compound, symmetry, case, expt., functional, remark, result
Ba₂InGaO₅, "Cm, #8", "(001) plane strained biaxially by +1%, remaining dimensions unchanged", -, HSE06, -, calculated band gap 3.38 eV
ZrMoWO₈, "Cm, #8", -, -, GW (G0W0 from PBE), -, calculated band gap 4.47 eV
Rh₇Sn₃, "C2/m, #12", pressurized to 9 GPa, -, optB86b-vdW, -, average volume per atom 14.9 Å³/atom
C₂H₆S₆, "P2₁/c, #14", -, -, LDA, -, orientationally averaged effective hole mass (harmonic average) 2.841 m_0
Hg₄SSe₂Te, "C2, #5", -, -, SCAN+rVV10, doubtful: it includes the strain energy of another functional's geometry, ΔHf -0.16 eV/atom
SnHg2Zn3S6, C2, -, -, PBEsol, -, ΔHf -0.37 eV/atom
In₄ZrTe₄, "P-1, #2", uniaxially strained by +1% along [001], -, PBEsol, -, average volume per atom 30.1 Å³/atom
anatase TiO2, I41/amd, +2.25% shear strain between [001] and [110], -, PBEsol, -, elastic strain energy 0.829 meV/atom; shear stress σs 1.032 GPa
La₂Mn₂O₅, "Pbam, #55", -, -, r2SCAN, -, maximum site-projected spin moment 3.860 μ_B
Sr₂Mn₂OSe₂F₂, "I4/mmm, #139", AFM stacking of FM (101) layers, -, PBEsol+U, doubtful: it includes the strain energy of another functional's geometry, total energy relative to the ferromagnetically initialized calculation -193.9 meV per Mn atom
UPt4Sn, F-43m, -, -, MACE-MPA-0 (machine-learned potential), -, compression modulus 177 GPa
γ-Ti₃O₅, "C2/c, #15", uniaxially strained by -2.4% along [100], "unstrained Ti3O5 (C2/c): volume 10.68 Å³/atom (300 K, diffraction)", PET-MAD-S 1.6 (machine-learned potential), -, average volume per atom 10.5 Å³/atom
ScNi₂Zn, "P4/mmm, #123", -, -, PBEsol, -, compression modulus 138 GPa
CsZnCdBO₃Cl₂, "R3, #146", pressurized to 1 GPa, -, WC, -, calculated direct band gap 3.751 eV
Ti₂NiZn₅, "I4/mmm, #139", +0.5% (110) biaxial strain, -, PBEsol, -, N(E) within ~0.2 eV of EF 0.672 states/eV per atom; elastic strain energy 0.219 meV/atom; mean in-plane stress (negative in compression) 0.587 GPa
Sn₂H₂Cl₄, "P2₁/c, #14", -, -, rVV10, -, orientationally averaged effective hole mass (harmonic average) 1.812 m_0
Nb₃VCo₂Si₄, "C2, #5", -, -, PET-OMat-S (machine-learned potential), -, softest optical mode frequency at q = 0 (negative if unstable) -28.62 cm⁻¹
LaAgSeSO₈, "P3m1, #156", +2.4% (0001) biaxial strain, -, PBEsol, -, elastic strain energy 4.404 meV/atom; mean in-plane stress (negative in compression) 1.901 GPa
Hf₂Cu₂PbSiAs₂, "P-4m2, #115", same cell size and shape as Hf₂Cu₂GeSiAs₂, -, mBEEF, -, N(E) within ~0.2 eV of EF 0.111 states/eV per atom
V₃Re₅, "P4/mmm, #123", -, -, MGGAC, -, N(E) within ~0.2 eV of EF 0.688 states/eV per atom
IrNi₃Pt₆Al₂, "P3m1, #156", -, -, HSE06, -, calculated band gap 0.00 eV
Ta₄Os₂NiPdSn₄, "I-4, #82", -1.5% (001) biaxial strain, -, r²SCAN0+SOC, -, calculated band gap 1.54 eV
CuGaSi2O6, R3, at 5 GPa, -, WC, -, calculated band gap 0.39 eV
HfTi5C4, P3m1, -, -, GFN1-xTB (tight binding), -, average volume per atom 12.7 Å³/atom